DFT results

[DFT (r2SCAN)] aluminium arsenate (AlAsO4) in #63: average volume per atom = 10 Å^3/atom; vs lab value: AlAsO4 (P3121): volume 13.63 Å³/atom (293 K, diffraction)
[r²SCAN+U] Na4Mn3Si2O9 in #8: average volume per atom = 13 Å^3/atom
[DFT (r2SCAN)] K2NiF4-type potassium tetrafluoromanganate(II): average volume per atom = 16 Å^3/atom
[DFT (r2SCAN)] Lu2B3C5 in #38: average volume per atom = 10 Å^3/atom
[DFT (r2SCAN)] HfWN2 in P63/mmc: average volume per atom = 11 Å^3/atom
[DFT (r2SCAN)] Cu2CoO3 in #59: average volume per atom = 10 Å^3/atom; vs lab value: volume 9.98 Å³/atom (diffraction)
[HSEsol] Tl3TaSe4 in I-43m: average volume per atom = 30 Å^3/atom
[hybrid DFT (HSE06)] tellurium dioxide (TeO2) in #26: average volume per atom = 16 Å^3/atom; vs lab value: TeO2 (P41212): volume 14.66 Å³/atom (diffraction)
[DFT (r2SCAN)] Tl-1212 TlBa2YCu2O7: average volume per atom = 14 Å^3/atom
[DFT (r2SCAN)] LuTiO3 in P63/mmc: average volume per atom = 12 Å^3/atom
[DFT (r2SCAN)] YCo3B2 in #191, spin polarisation off: average volume per atom = 11 Å^3/atom; vs lab value: YCo3B2 (P6/mmm): volume 11.11 Å³/atom (diffraction)
[DFT (r2SCAN)] Sn4Ge2SbAs3 in P3m1: average volume per atom = 30 Å^3/atom
[DFT (r2SCAN)] B2CS in #115: average volume per atom = 9 Å^3/atom
[DFT (PBE)] platinum ditelluride (PtTe2) in #164: average volume per atom = 26 Å^3/atom; vs lab value: volume 24.43 Å³/atom (diffraction)
[DFT (PBE)] YPdTl in #189: average volume per atom = 23 Å^3/atom; vs lab value: volume 21.67 Å³/atom (diffraction)
[DFT (r2SCAN)] VMnB4 in P-6m2: average volume per atom = 8 Å^3/atom
[DFT (r2SCAN)] ferric oxyhydroxide (FeO(OH)) in #198: average volume per atom = 8 Å^3/atom; vs lab value: FeO(OH) (Cmc21): volume 9.31 Å³/atom (diffraction)
[DFT (r2SCAN)] Ca2LuVO6 in #14: average volume per atom = 12 Å^3/atom
[DFT (r2SCAN)] germylrubidium (RbGeH3) in #160: average volume per atom = 18 Å^3/atom
[DFT (r2SCAN)] Eu2Pb in #62: average volume per atom = 34 Å^3/atom; vs lab value: volume 35.52 Å³/atom (diffraction)
[DFT (r2SCAN)] Li2Mn2(SO4)3 in #42: average volume per atom = 11 Å^3/atom
[r²SCAN+rVV10] ThTaN3 in Pnma: average volume per atom = 13 Å^3/atom
[HSEsol] Mg2PdN2 in #36: average volume per atom = 11 Å^3/atom
[r²SCAN0] lithium beryllium phosphate (LiBePO4) in #7: average volume per atom = 10 Å^3/atom
[DFT (r2SCAN)] Ba3Y2Cu2PtO10 in #12: average volume per atom = 14 Å^3/atom; vs lab value: volume 14.38 Å³/atom (diffraction)
[DFT (r2SCAN)] Ho3Hg in #6: average volume per atom = 28 Å^3/atom
[r²SCAN+rVV10] Cs3Au3SbAs in R3m: average volume per atom = 34 Å^3/atom
[DFT (r2SCAN)] Y2Te4O11 in C2/c: average volume per atom = 15 Å^3/atom
[DFT (r2SCAN)] Mn3SbTe2 in P63/mmc: average volume per atom = 24 Å^3/atom
[r²SCAN+rVV10] LuBi3O4Se2 in #8: average volume per atom = 18 Å^3/atom
[hybrid DFT (HSE06)] Na2AuSb in Cmcm: average volume per atom = 26 Å^3/atom; vs lab value: volume 25.62 Å³/atom (diffraction)
[DFT (r2SCAN)] K4CuFeS4 in I222: average volume per atom = 26 Å^3/atom